Calculated properties

## magnesium peroxide in Pa-3, uniaxial [001] strain of -3%
DFT (PBEsol) results
theoretical band gap: 3.9 eV
observed: MgO2 (Pa-3): optical gap = 4.41 eV (nanostructure, UV-Vis absorption)

## Ta2Ni2Ga in Cmmm
hybrid DFT (HSE06) results
theoretical band gap: 0.0 eV

## FeTeSe in Pmn21
DFT (PBEsol) results
remark: doubtful: the gap is so narrow that the bands may be crossed or inverted
theoretical band gap: 0.1 eV

## ε-indium monoselenide in P-6m2, uniaxial [0001] strain of -3%
M06-HF results
theoretical band gap: 5.6 eV
observed: unstrained InSe (P-6m2): band gap = 1.31 eV (4 K, near-band-edge photoluminescence peak)